trigonal Sn2Ge5C [P3m1]
functional: MACE-MPA-0 (machine-learned potential)
volume: 23.3 Å^3/atom

VMn [Pm-3m], -3% biaxial strain in the (001) plane
functional: PET-OMat-S (machine-learned potential)
volume: 11.3 Å^3/atom
observed: unstrained VMn (Pm-3m): volume 12.19 Å³/atom (diffraction)

KLaTi2O6 [Cm]
functional: SevenNet-0 (machine-learned potential)
volume: 12.3 Å^3/atom

rhombohedral ordered Hg0.8Zn0.2Se [R3m]
functional: GGA-PBEsol
volume: 27.6 Å^3/atom

B2 ScCd
functional: PET-OMat-S (machine-learned potential)
volume: 22.3 Å^3/atom

orthorhombic Sr2SeCl2 [Ibam]
functional: GGA-PBE
volume: 36.4 Å^3/atom

monoclinic ordered SnGe0.5Si1.5N4 [Pm]
functional: r²SCAN
volume: 12.4 Å^3/atom

cubic perovskite BaGeO3
functional: r²SCAN
volume: 12.1 Å^3/atom

SnO2 [P6222]
functional: MACE-MPA-0 (machine-learned potential)
volume: 23.0 Å^3/atom
observed: SnO2 (P42/mnm): volume 11.97 Å³/atom (diffraction)

orthorhombic CdIn2Se2Te2 [Ama2]
functional: GGA-PBE
volume: 34.0 Å^3/atom

hexagonal ordered Ru2Si0.25Ge0.75 [P-6m2]
functional: GGA-PBE
volume: 14.1 Å^3/atom

monoclinic ordered Mg0.5Zn0.5O [Pm]
functional: rigid-ion Morse (force field)
volume: 11.8 Å^3/atom

Na6S5O [P3], +1% uniaxial strain along [1-100]
functional: WC
volume: 21.9 Å^3/atom

orthorhombic MnS2 [Pnnm], uniaxial strain ε = +1.5% along [100]
functional: GGA-PBEsol
volume: 13.6 Å^3/atom
observed: unstrained MnS2 (Pa-3): volume 18.76 Å³/atom (diffraction)

KCr3O8 [C2/m], -2% uniaxial strain along [001]
functional: CHGNet 0.3.0 (machine-learned potential)
volume: 15.7 Å^3/atom
observed: unstrained KCr3O8 (C2/m): volume 14.89 Å³/atom (diffraction)

CsCl-type LaZn [Pm-3m]
functional: PBEsol+D3(BJ)
volume: 23.8 Å^3/atom
observed: volume 26.37 Å³/atom (diffraction)

tetragonal AlTaO4 [I41/a]
functional: GGA-PBE
volume: 9.8 Å^3/atom
observed: AlTaO4 (C2/m): volume 11.73 Å³/atom (diffraction)

Ge-I
functional: GGA-PBE
volume: 24.0 Å^3/atom
observed: volume 22.63 Å³/atom (298 K, diffraction)

cubic ordered LiZn0.25Cd0.75As [P-43m]
functional: GGA-PBE
volume: 20.3 Å^3/atom

Sr2HfTiO6 [Pmm2], +0.75% uniaxial strain along [100]
functional: GGA-PBEsol
volume: 13.0 Å^3/atom

monoclinic ordered Sn0.5Ge0.5Se0.25Te0.75 [Pm], uniaxial strain ε = -1.5% along [100]
functional: rev-vdW-DF2
volume: 28.8 Å^3/atom

hexagonal Nb4InC3 [P63/mmc], uniaxial strain ε = -1.6% along [0001]
functional: SevenNet-l3i5 (machine-learned potential)
volume: 13.5 Å^3/atom

orthorhombic ordered Ta0.25Nb0.75O2 [Pmmm], +1% (001) biaxial strain
functional: MACE-MPA-0 (machine-learned potential)
volume: 12.4 Å^3/atom

hexagonal Au2Ag [P63/mmc]
functional: GGA-PBEsol
volume: 17.1 Å^3/atom